Computed values

W2Mo3Ni (Cm)
functional: r2SCAN+rVV10
average volume per atom: 15.0 Å³/atom

Cd3Hg2ZnTe6 (P3m1), +2.4% biaxial strain in the (0001) plane
functional: PET-OMat-S+D3(BJ) (machine-learned potential)
average volume per atom: 34.8 Å³/atom

Cu₆Ga (R-3m)
functional: DFT (PBEsol)
average volume per atom: 11.8 Å³/atom

AuAgCo6In4 (P3m1)
functional: r2SCAN meta-GGA
average volume per atom: 15.5 Å³/atom

N₄Ru₃Zr (Cmmm), at 3 GPa
functional: MACE-MPA-0 (machine-learned potential)
average volume per atom: 10.4 Å³/atom

MgPt4Zn3 (I4/mmm), +1.2% biaxial strain in the (100) plane
functional: DFT (PBEsol)
average volume per atom: 14.4 Å³/atom

CsYbS2 (P63/mmc)
functional: MACE-MPA-0 (machine-learned potential)
average volume per atom: 30.9 Å³/atom

C₈H₁₆N₂O₈S₂ (P-1), -1.5% uniaxial strain along [001]
functional: rVV10
remark: doubtful: the cell isn't fully relaxed
average volume per atom: 9.0 Å³/atom
experimental value: unstrained C8H16N2O8S2 (P-1): volume 9.32 Å³/atom (295 K, diffraction)

Ca (I4/mmm)
functional: PET-OMat-S (machine-learned potential)
average volume per atom: 42.1 Å³/atom
experimental value: Ca (Fm-3m): volume 43.93 Å³/atom (298 K, diffraction)

Ag₂MgSiTe₄ (I-42m)
functional: N12
average volume per atom: 30.6 Å³/atom

S (P4₂/mnm)
functional: DFT-LDA
remark: doubtful: the k-mesh, or the interpolation on it, may be too coarse
average volume per atom: 20.4 Å³/atom
experimental value: S (Fddd): volume 25.76 Å³/atom (298 K, diffraction)

Li₂Se₃Si (Cmc2₁)
functional: DFT (PBEsol)
average volume per atom: 22.7 Å³/atom

Po₃Sb₂ (R-3m)
functional: rev-vdW-DF2
average volume per atom: 34.8 Å³/atom

Fe₂O₇P₂ (C2/m), +0.5% uniaxial strain along [010]
functional: DFT-LDA
average volume per atom: 10.5 Å³/atom
experimental value: unstrained Fe2O7P2 (P21/c): volume 11.11 Å³/atom (298 K, diffraction)

AuPd₅ (C2/m)
functional: DFT (PBEsol)
average volume per atom: 14.9 Å³/atom

IrN (F-43m)
functional: DFT-LDA
average volume per atom: 11.7 Å³/atom

Cs2InSb (P21/m), -0.5% uniaxial strain along [010]
functional: DFT (PBEsol)
average volume per atom: 47.0 Å³/atom

Ta3W3Ti2 (Immm), at 16 GPa
functional: HSE12
average volume per atom: 15.8 Å³/atom

Cd₃Mg₂S₅ (I-4m2)
functional: r2SCAN meta-GGA
average volume per atom: 24.2 Å³/atom

BrCs₂IO₈ (I-4m2)
functional: MACE-MPA-0+D3(BJ) (machine-learned potential)
average volume per atom: 22.2 Å³/atom

EuIrPb (P4/nmm), at 4 GPa
functional: DFT (PBEsol)
average volume per atom: 22.8 Å³/atom

BaPbSe₄Ti (P2₁/m)
functional: r2SCAN meta-GGA
average volume per atom: 30.7 Å³/atom

C₁₂H₁₂S₄ (P2₁/c), at 4 GPa
functional: r2SCAN+D3(BJ)
average volume per atom: 8.5 Å³/atom
experimental value: C12H12S4 (P21/c) at ambient pressure: volume 10.66 Å³/atom (296 K, diffraction)

Fe₂O₅Sr₃ (Cmmm)
functional: r2SCAN meta-GGA
average volume per atom: 14.1 Å³/atom